PET-OMAD-S (machine-learned potential) gives rhombohedral LuTlTe2 in R-3m, No. 166 (remark: without LO-TO splitting) a top optical phonon of 125 cm⁻¹.
r2SCAN+D3(BJ)-ATM predicts that hexagonal Zr4InGeN2 in P-6m2, No. 187 has a computed band gap of 0.0 eV.
GFN1-xTB (tight binding) gives 3R-MoSe2 in R3m (+1.5% uniaxial strain along [11-20], other dimensions held) a lowest optical phonon at the zone centre (negative if imaginary) of 128.4 cm⁻¹.
r2SCAN+rVV10 gives orthorhombic NiInSn in Ima2, No. 46 a volume of 18 Å³ per atom.
vdW-DF2 predicts that Hf3N4 in C2/m (-2.25% biaxial strain in the (001) plane) has a volume of 13 Å³ per atom. Experiment gives unstrained Hf3N4 (I-43d) a volume of 10.75 Å³/atom (diffraction).
DFT-r2SCAN gives rhombohedral Li3MoS3F3 in R3, No. 146 an energy of formation of -1.9 eV per atom.
DFT-r2SCAN gives orthorhombic RbNa2H3 in Immm, No. 71 a lowest optical phonon at the zone centre (negative if imaginary) of 76.00 cm⁻¹.
r2SCAN+rVV10 gives tetragonal La3FeGe in P4mm, No. 99 a computed band gap of 0.0 eV.
DFT-HSE06 predicts that tetragonal Nb2Fe in I4/mcm, No. 140 (remark: without LO-TO splitting) has a top optical phonon of 334 cm⁻¹.
MACE-MPA-0 (machine-learned potential) predicts that tetragonal HfZrTa2Ge2 in I4mm, No. 107 (+1% uniaxial strain parallel to [110]) has an energy relative to the unstrained cell of 1.684 meV/atom and a uniaxial stress, positive in tension of 2.862 GPa.
PBE0 gives tetragonal Ba4Se3Te in I4/mmm, No. 139 (+1% strain along [110], no Poisson relaxation) a computed band gap of 3.3 eV.
DFT-HSE06 gives δ-AuSn in P6_3/mmc, No. 194 ((0001) biaxial strain, ε = +1.2%) a density of states within about 0.2 eV of the Fermi level of 0.318 states/eV per atom, a mean Fermi velocity of 11.63 10⁵ m/s, an energy relative to the unstrained cell of 3.218 meV/atom and a mean in-plane stress, positive in tension of 1.607 GPa.
HISS gives rhombohedral Gd6TeO12 in R-3, No. 148 a computed band gap of 5.5 eV.
DFT-PBEsol gives tetragonal Al4Ga in I4/m, No. 87 (in the Al4Si lattice) a lowest optical phonon at the zone centre (negative if imaginary) of 150.6 cm⁻¹.
DFT-r2SCAN predicts that trigonal CaBi2O6 in P-31m, No. 162 (+1% equibiaxial strain in (0001), other strain components zero) has an energy relative to the unstrained cell of 2.727 meV/atom and a mean in-plane stress, positive in tension of 2.902 GPa.
DFT-r2SCAN gives tetragonal Sc2PdCu2 in I4/mmm, No. 139 (remark: without LO-TO splitting) a top optical phonon of 279 cm⁻¹.
AFQMC predicts that Ca2AlSbO6 in C2/m has a cohesive energy of 5.445 eV/atom.
HSE06+D3(BJ) gives As4S3O in P1 (remark: doubtful: it includes the strain energy of another functional's geometry) an energy of mixing from AsS and AsO in the C2/m structure of 14.60 meV/atom.
DFT-r2SCAN gives trigonal Ga3PSb2 in P3m1, No. 156 (at 0.5 gigapascals) a lattice constant a of 4.171 Å, a lattice constant c of 10.23 Å, a density of 5.210 g/cm³, a mean distance to the nearest neighbour of 2.498 Å, a shortest distance from Ga to its first shell of neighbours of 2.356 Å and a longest distance from Ga to its first shell of neighbours of 2.650 Å.
DFT-HSE06 predicts that tetragonal HfPd6Zn in P4/mmm, No. 123 ((001) biaxial strain, ε = +1.5%) has a volume of 15 Å³ per atom.
r2SCAN+D3(BJ) predicts that monoclinic C2HgN2S2 in C2/m, No. 12 (at 0.5 gigapascals) has a computed smallest direct gap of 2.704 eV.
DFT-PBEsol gives rhombohedral In4AlPSb4 in R3m, No. 160 (in the Ga4AlPSb4 lattice) a density of states within about 0.2 eV of the Fermi level of 0.030 states/eV per atom.
PET-OMat-S (machine-learned potential) predicts that SnSi3 in P-6m2 (-0.5% uniaxial strain along [0001]) has an energy relative to the unstrained cell of 0.267 meV/atom and a uniaxial stress, positive in tension of -0.690 GPa.
AM05 predicts that Zr2VN3 in Amm2 (on the lattice of Nb2VN3) has a computed band gap of 0.0 eV.